crystal  space group  system  theory  remark  calculated energy gap [eV]  expt.
Ba1 Ca5 O6  C2/m, #12  (001)-plane biaxial strain: +3%, cell clamped out of plane  DFT-HSE06  -  4.85  -
Mo1 Pt8 Ta1  Cmmm, #65  -  DFT-HSE06  -  0.00  -
Br2 Mn1  C2/m, #12  -  PBE0-1/3  -  6.09  Br2 Mn1 (P-3m1): band gap = 4.4 eV (film, 1 layer, 1.7 K, scanning tunnelling spectroscopy)
PbGe4O9  C2  -  GW (G0W0 from HSE06)  -  6.10  -
Mo1 O8 Sr1 V2  C2/m, #12  -2.25% (010) biaxial strain  DFT-PBEsol  -  0.00  -
C2 Cu2 N2 S1 Se1  P3m1, #156  -  DFT-HSE06  -  3.06  -
orthorhombic tridymite (SiO₂)  C222₁, #20  +2.4% (010) biaxial strain  DFT-PBEsol  -  5.52  unstrained SiO2 (amorphous, fused silica): band gap = 9.0 eV (298 K)
Cd1 Zn5  Cmmm, #65  -  SCAN+rVV10  -  0.00  -
Bi3SbSeTe5  R3m  +3% biaxial strain in the (0001) plane, other dimensions held  mBEEF  -  0.51  -
In3Al2As2Sb3  R3m  -  DFT (LDA)  -  0.00  -
Hf2 N4 V1 Zr1  Pmmm, #47  pressure: 6 GPa  HISS  -  0.00  -
Y4STe5  C2/m  on the lattice of Sc4STe5  DFT-PBEsol  -  0.00  -
Ti2CuAl2  R3m  -1% uniaxial strain along [0001]  BEEF-vdW  -  0.00  -
Ag1 Cu4 Ni1 Sn2  Pmm2, #25  ε_[010] = -1%, uniaxial  DFT-PBEsol  -  0.00  -
GaB4AsSb4  Cm  -  DFT-r2SCAN  doubtful: the gap is so narrow that the bands may be crossed or inverted  0.12  -
NaLiSc2S4  P3m1  -4.5% biaxial strain in the (0001) plane, other dimensions held  DFT-HSE06  -  2.05  -
Sn4SSeTe2  Cmmm  on the lattice of Ge4SSeTe2  DFT-HSE06  -  0.00  -
Li1 Nb1 Se3  R3̄, #148  -  DFT (LDA)  -  0.25  -
MnPd8  I4/mmm  -  PBEsol+SOC  -  0.00  -
La2Ru2PbSi  P4mm  -  DFT-HSE06  -  0.00  -
Au2 In3 Zn1  Pn3̄m, #224  lattice fixed to that of Au₂Al₃Zn  DFT-HSE06  -  0.00  -
BaSr2Bi2O6  I4/mmm  -  DFT-HSE06  -  1.22  -
B3 Ga2 In1 N6  P6̄2m, #189  -  r²SCAN+D3(BJ)  -  0.93  -
Al1 C2 Ge1 Mo4  P6̄m2, #187  (101̄0)-plane biaxial strain: +2.4%, cell clamped out of plane  DFT-HSE06  -  0.00  -